| crystal | symmetry | case | functional | remark | result | experiment |
|---|---|---|---|---|---|---|
| trigonal Rb2PdC2 | P-31m | - | r2SCAN meta-GGA | - | volume 27 Å³/atom | Rb2PdC2 (P-3m1): volume = 26.30 Å³/atom (diffraction) |
| monoclinic Sn2OBrF | C2/m | - | rev-vdW-DF2 | - | density 4.86 g/cm³ | - |
| trigonal Lu2CdO2Br4 | P-3m1 | - | r2SCAN meta-GGA | - | net magnetic moment 0.0 μB/atom | - |
| TiS | P63/mmc | - | r2SCAN meta-GGA | - | density 4.45 g/cm³; energy above competing phases 65 meV/atom; states at Fermi level 0.72 per eV per atom | density = 4.46 g/cm³ (hexagonal, theoretical density) |
| tetragonal Ac2MgO4 | I4/mmm | - | HSE06 hybrid DFT | - | volume 15 Å³/atom | - |
| layered hexagonal aluminum nitride | P63/mmc | - | the Bethe-Salpeter equation (on r2SCAN's bands) | - | binding energy of the lowest singlet exciton by the Bethe-Salpeter equation 0.190 eV; height of the first bright exciton above the lowest singlet 0.000 meV; separation of the lowest singlet from the first that isn't dark 0.000 meV | AlN (P63mc): exciton binding energy = 0.049 eV (low temperature photoluminescence) |
| Ba2Pt4Sb2S | P-3m1 | wavelength: 633, thickness: 10 | GGA-PBEsol | - | least plasma energy over polarisations 0.31 eV; ratio of the second-greatest to the greatest of the three principal plasma energies 1; reflectance at 633 nm 47 %; plasmonic quality −ε1/ε2 at 633 nm 0.03; lightness L* 70; redness a* 2 | - |
| orthorhombic Ti2Be2Ge | Cmmm | - | isotropic Eliashberg theory in PBEsol | - | superconducting temperature by isotropic Eliashberg theory 0.0 K | - |
| NaDyPb2 | P4/mmm | - | r2SCAN meta-GGA | 4f moments left out; the magnetic order is undecided | net magnetic moment 0.1 μB/atom | - |
| orthorhombic NaLi2PH2 | Pmc21 | - | r2SCAN meta-GGA | - | volume 13 Å³/atom | - |
| monoclinic Ca4IrN3 | C2/m | - | r2SCAN+rVV10 | - | volume 18 Å³/atom | - |
| orthorhombic YPtGe2 | Immm | - | r2SCAN, from the Fermi surface | - | mean plasma frequency 3.41 eV | - |
| orthorhombic PdPtGa | Pnma | - | r2SCAN meta-GGA | - | density 13.89 g/cm³; energy above competing phases -19 meV/atom; cohesive energy 4.85 eV/atom; states at Fermi level 0.41 per eV per atom | - |
| Sc3TaC2 | R-3m | - | r2SCAN meta-GGA | the magnetic order is undecided | largest atomic moment 0.49 μB; magnetisation 0.00 T; size of the spin polarisation at Fermi level 0.0 %; lead of parallel spins over the best other order -1 meV per magnetic atom | - |
| tetragonal Li3Sn2 | I4/mmm | - | GGA-PBEsol | - | net magnetic moment 0.0 μB/atom | - |
| trigonal Ba2ThS3 | P-3m1 | - | GGA-PBEsol | - | volume 28 Å³/atom | - |